DFT results

Calculations on a 2D sheet of SnPtS2Se2 (space group C2/m) (1 layer) with r²SCAN+rVV10 yield a computed band gap of 1.43 eV.
With GGA-PBE, we obtain for a 2D sheet of Ge2SSe (space group P21/m) (1 layer) a computed band gap of 1.29 eV. Experimentally, bulk Ge2SSe (alloy, Pnma) has a band gap of 1.28 eV (optical absorption).
With GGA-PBE, we obtain for cubic perovskite KTaO3 a computed band gap of 2.02 eV. As measured, it has a band gap of 3.5 eV (perovskite).
Calculations on GdTh2Fe9 (space group R3m) with r²SCAN yield a computed band gap of 0.00 eV.
Calculations on a 2D sheet of lead bromide PbBr2 (space group Cmce) (1 layer) with HSE06@PBE yield a computed band gap of 3.66 eV. As measured, bulk PbBr2 (Pnma) has a band gap of 4.1 eV (8 K, two-photon excitation spectroscopy).
Calculations on β-Sn3N4(0001) surface (6.9 Å film) with r²SCAN yield a computed band gap of 0.36 eV. As measured, bulk Sn3N4 (Fd-3m) has a band gap of 1.6 eV (powder, soft X-ray absorption and emission spectroscopy).
Calculations on a 2D sheet of indium gallium selenide InGaSe2 (space group R3m) (1 layer) with r²SCAN+D3(BJ) yield a computed band gap of 2.03 eV.
Calculations on the (001) surface of PtCu2Al2 (space group C2/m) (13.4 Å film) with r²SCAN yield a computed band gap of 0.00 eV.
With GGA-PBEsol, we obtain for SnSiO4 (space group P21) (remark: doubtful) a computed band gap of 2.48 eV.
With rev-vdW-DF2, we obtain for a 2D sheet of molybdenum rhenium sulfide MoReS4 (space group Cc) (2 layers) a computed band gap of 0.00 eV.
With GGA-PBEsol, we obtain for a (11-20)-oriented surface of ThCd2 intermetallic (space group P6/mmm) (12.6 Å film) a computed band gap of 0.00 eV.
Calculations on a 2D sheet of Bi2Sb2SeTe5 (space group Pm) (1 layer) with DFT-LDA yield a computed band gap of 0.80 eV.
With GGA-PBE, we obtain for the (010) surface of YSc2In2N5 (space group Imm2) (6.9 Å film) a computed band gap of 0.87 eV.
With r²SCAN, we obtain for GeSiCSn(11-20) surface (space group P3m1) (7.4 Å film) a computed band gap of 0.47 eV.
Calculations on the (11-20) surface of wurtzite AlSb (space group P63mc) (13.1 Å film) with WC yield a computed band gap of 1.07 eV. When bulk AlSb (F-43m) is measured, the band gap is 1.6 eV (300 K).
With HSE, we obtain for the aluminum chloride AlCl3 (space group C2/m) a computed band gap of 6.53 eV.